formula; symmetry; method; remark; calculated VBM–CBM gap [eV]; observed
Na(N2H4)2(BH4); Cc; r2SCAN; -; 5.69; -
Cs4Ho3ErSe8 (cesium holmium erbium selenide); R-3m; HSE06; 4f levels left out; 2.57; -
CaSeBr; C2/m; HSE06; -; 1.79; -
Sr3RhAmO6; R-3c; HSE06; -; 3.20; -
ScInTe2 (scandium indium telluride); R3m; HSE06; -; 0.00; -
Cs2MgCd2Se4 (cesium magnesium cadmium selenide); C2/m; HSE06; -; 2.60; -
Li4FeN2; P-1; HSE06; -; 1.53; -
Ni3Ir2Zn intermetallic; P-1; HSE06; -; 0.00; -
Rb2KAlCl6 (rubidium potassium aluminum chloride); Fm-3m; r²SCAN+rVV10; -; 5.51; -
Na2LiCaCl5 (sodium lithium calcium chloride); Cmc2_1; HSE06; -; 6.44; -
CaMg4Au intermetallic; Pmma; r2SCAN; -; 0.00; -
CdTh(AsO4)2; I-4m2; r2SCAN; -; 3.94; -
Li2O2 (dilithium peroxide); P4_2/mnm; HSE06; -; 5.41; Li2O2 (P63/mmc): optical gap 3.0 eV (powder, 295 K, UV/Vis diffuse reflectance)
Ag4BrCl2F; Pmn2_1; HSE06; -; 2.07; -
Au4Ge (gold germanide); P4/nbm; HSE06; -; 0.00; -
Ag2TcF8; C2/m; HSE06; -; 0.00; -